Calculated properties

Crystal	Space group	System	Functional	Remark	Result	lab value
NbMoSi	Pnma	neutral Si vacancy, 24-atom simulation cell, with respect to the elemental phases	r2SCAN	-	formation energy 3.13 eV	-
BaLaAs	Fmmm	-	r2SCAN+SOC	-	density of states within about 0.4 eV of the Fermi level 0.871 states/eV per atom	-
KCoCl3	-	(10-10) film, about 12 Å thick (on the ordered crystal's own axes), with Rb for the outermost K	PBEsol+DMFT	-	largest lasting moment of a d shell in the paramagnet 2.849 μB; largest instantaneous moment of a d shell 2.876 μB	-
PdPt$_3$Ni$_6$	Pm	-	HISS	-	magnetic moment 0.81 μB/atom	-
hafnium germanate (HfGeO$_4$)	P4/nbm	(100) facet, 7.6 Å thick	HSE06	-	surface energy 0.96 J/m2	-
InCrO$_3$	R-3	-	HSE06	-	formation energy -1.95 eV/atom	-
SrCaB$_4$C$_4$	I422	-	r2SCAN+rVV10	-	electron effective mass 0.74 m_e	-
W$_2$TiMoSe$_8$	Pmm2	-	optB88-vdW	-	density of states within about 0.4 eV of the Fermi level 0.346 states/eV per atom	-
ZrIn$_2$	-	slab model of the (001) surface, thickness ≈ 14 Å, Al substituted for the outermost In	HISS	-	calculated band gap 0.00 eV	-
Sb2SSeTe	C2/m	-	rev-vdW-DF2	-	formation energy -0.26 eV/atom	-
YAuIn	P-62m	(10-10) surface, 13.2 Å film	r2SCAN	-	mean distance to the nearest neighbour 2.890 Å; distance between the film's outermost nuclei 11.64 Å; shortest distance between two atoms 2.814 Å	-
Cs$_2$PdH$_2$	I4/mmm	neutral H vacancy, 25-atom supercell	optPBE-vdW	-	net spin moment of the cell 0.999 μB; largest spin moment on one atom 0.178 μB	-
TaNb3C2	Pmn21	(100) surface, 6.1 Å film	HSE06	doubtful: it includes the strain energy of another functional's geometry	surface energy 3.54 J/m2	-
CoPt$_3$	Pm-3m	-	r2SCAN	-	lattice constant a 3.870 Å	a = 3.831 Å (diffraction)
IrNi5Zn4	P4/mmm	(110) surface, 5.6 Å film	r2SCAN	-	surface energy 2.06 J/m2	-
Ba2Pd3Ga4Sn	C222	-	r2SCAN	-	density of states within about 0.4 eV of the Fermi level 0.517 states/eV per atom	-
In$_6$NP$_4$As	P3m1	neutral In on the P site (site 4 of 4), 36-atom simulation cell, with respect to the elemental phases	vdW-DF3-opt1	-	formation energy 2.26 eV	-
CsPSSe$_2$	Immm	-	HISS	-	calculated smallest direct gap 2.820 eV	-
CaCo$_2$Sb$_2$	I4/mmm	-	optPBE-vdW	-	magnetic moment 0.28 μB/atom	-
TiHf$_2$NbO$_8$(010) slab	Cmmm	10.2 Å thick	optB88-vdW	doubtful	work function 4.04 eV	-
NaSc2BiO6	No. 146	neutral Na antisite on the Bi site (Na_Bi), 40-atom supercell	optPBE-vdW	-	calculated widest gap near the Fermi level 1.428 eV; calculated gap between filled and empty levels 0.000 eV	-
Fe$_2$Ni$_5$	C2/c	-	MACE-MPA-0 (machine-learned potential)	-	lowest optical phonon at the zone centre (negative if imaginary) 133.7 cm⁻¹	-
Sr$_3$PtGa$_3$Ge$_2$	P31m	-	HSE06	-	density of states within about 0.4 eV of the Fermi level 0.329 states/eV per atom	-
CdZnSSe	R3m	neutral Zn vacancy (site 2 of 4), 48-atom supercell	B3LYP	doubtful: the moment doesn't fit the electron count, so bands are partly filled on this k-mesh	calculated widest gap near the Fermi level 1.206 eV; calculated gap between filled and empty levels 0.000 eV; net spin moment of the cell 1 μB; largest spin moment on one atom 0.300 μB	Cd0.5Zn0.5S0.5Se0.5 (wurtzite, P63mc): band gap = 2.45 eV (film, 300 K, optical transmission)
CoNiB(010) slab	Fdd2	4.6 Å thick	HSE06	doubtful: it includes the strain energy of another functional's geometry	surface energy 1.59 J/m2	-
Nb$_8$Ge	Fmmm	-	PBEsol	-	bulk modulus 182 GPa	-
CaAgBi	Cmc21	Pt substituting for Ag, 1 in 8	r2SCAN	-	substitution energy -0.40 eV	-
Hf$_3$Zr$_4$TaN$_8$	R-3m	Na replacing Zr (site 1 of 2), 1 out of 8	PET-OMat-S (machine-learned potential)	-	substitution energy 1.42 eV	-
SrRh2Bi2	P21/m	(010) surface, 7.1 Å film	MS0	doubtful: it includes the strain energy of another functional's geometry	surface energy 0.79 J/m2	-
Au2SiTe4	I-42m	(101) surface, 15.6 Å film	r2SCAN+SOC	doubtful: it includes the strain energy of another functional's geometry	surface energy 0.21 J/m2	-
GaAl$_3$P$_2$As$_2$	R3m	neutral Ga vacancy, 32-atom simulation cell, with respect to the elemental phases	SOGGA	doubtful	formation energy 4.34 eV	-
Ti$_8$In(001) slab	I4/mmm	3.9 Å thick	vdW-DF-C09	-	density of states within about 0.2 eV of the Fermi level 1.118 states/eV per atom	-